crystal; symmetry; theory; average volume per atom [A^3/atom]; measured
tetragonal AlPO4; I-4; PET-OMAD-S (machine-learned potential); 15.8; volume 12.94 Å³/atom (diffraction)
rhombohedral PtNiCu2; R-3m; MACE-MPA-0 (machine-learned potential); 12.9; -